Computed values

## rutile TiO$_2$ (110)
r2SCAN meta-GGA results
ionization energy: 7.60 eV
expt.: ionisation energy 7.67 eV (single crystal, (110) face, UPS work function plus XPS valence-band edge)